Simulation summary

Within DFT-r2SCAN, Ca2Pd2Hg (Immm) is found to have an atomic volume of 23 A^3/atom. Within DFT-r2SCAN, SrNiSb (P-6m2) is found to have a ΔHf of -0.7 eV per atom. Rb3Sn2F7 (Fmm2) was studied in DFT-r2SCAN, where its electronic part of the relative permittivity (εel) equals 2.39, its minimum optical phonon frequency at q = 0 equals -53 1/cm and its maximum zone-center phonon frequency with LO-TO splitting equals 461 1/cm. Within r²SCAN+rVV10, sodium beryllium borate fluoride (Cc) is found to have a ρ of 1.96 g/cm³ and a cohesive energy Ec of 5.82 eV per atom. Within Boltzmann equation in PET-OMat, on a structure that the potential relaxed and DFT didn't, Sm2VPO8 (Pc) (temperature: 300) is found to have an average κL at 300 K (MLIP, BTE) of 1.60 W m-1 K-1, a lattice thermal conductivity (LTC) along the highest-LTC direction, MLFF-based BTE, 300 K of 1.75 W m-1 K-1, a phonon thermal conductivity κph in the direction where it is lowest, from the Boltzmann equation with an ML potential at 300 K of 1.52 W m-1 K-1, a ratio of maximum to minimum directional lattice thermal conductivity at 300 K from the Boltzmann transport equation with a machine learning interatomic potential of 1.15, an isotropic average of κl at 300 K in the absence of isotopic disorder (MLFF-based Boltzmann transport calculation) of 1.60 W m-1 K-1 and a MLIP-BTE average phonon linewidth normalized by frequency at 300 K of 3.1 %. Within DFT-r2SCAN, Ba2PdBiS (P63/mmc) is found to have a current spin polarization (I_maj − I_min)/(I_maj + I_min) of 0.0 %, a lowest Drude plasma frequency in any crystal direction of 0.17 eV, a maximum directional plasma frequency ωp,max of 3.77 eV, a ρλ product of 38.1 10⁻¹⁶ Ω m², a resistivity × electron MFP, best axis of 25.4 10⁻¹⁶ Ω m² and a root mean square Fermi velocity of 5.51 10⁵ m/s. Within PET-MAD, harmonic (on a structure that the potential relaxed and DFT didn't), LiSrN (P4/mmm) (element: Sr) is found to have a frequency of the softest zone-centre optic mode with a machine-learning interatomic potential (negative when imaginary) of 203 1/cm, a highest Γ-point phonon frequency without LO-TO splitting (machine-learning potential) of 620 1/cm, a lowest cell-doubling zone-boundary phonon frequency (MLIP, imaginary modes shown as negative) of -117 1/cm, a frequency of the most unstable phonon mode with a machine-learned interatomic potential (negative, or 0 if all modes are stable) of -117 1/cm and a maximum phonon frequency (machine-learning potential) of 621 1/cm. Within r²SCAN+rVV10, Sn2(PO4)(OH) (P1) is found to have an atomic volume of 15 A^3/atom. Within r²SCAN+rVV10, SrB6O10 (Cc) is found to have a ρ of 2.32 g/cm³ and a cohesive energy Ec of 6.70 eV per atom. Within DFT-HSE06, TlIF (C2/m) is found to have a calculated energy band gap of 2.6 eV. Within DFT-PBEsol, BaOs2P2 (I4/mmm) is found to have an electrical resistivity at 300 K of 29 μΩ cm. ScNbH4 (P4/mmm) was studied in DFT-r2SCAN, where its atomic volume equals 8 A^3/atom. Within DFT-r2SCAN, Sr2PbO3 (Cm) is found to have a ρ of 6.81 g/cm³, an energy relative to competing phases of 30 meV atom⁻¹ and a cohesive energy Ec of 4.86 eV per atom. Within r²SCAN+rVV10, germanium(II) telluride (Pnma) is found to have an atomic volume of 28 A^3/atom. In experiments on GeTe (Fm-3m), the volume is 27.16 Å³/atom (diffraction). Ba3Ni4P4H2 (I4/mmm) was studied in DFT-r2SCAN, where its ρ equals 5.24 g/cm³, its energy relative to competing phases equals 150 meV atom⁻¹, its cohesive energy Ec equals 3.99 eV per atom and its DOS at the Fermi level equals 0.50 per eV per atom. Within DFT (LDA), B2 LiAg (compare: structure) is found to have a LDA-calculated energy gap of 0.00 eV.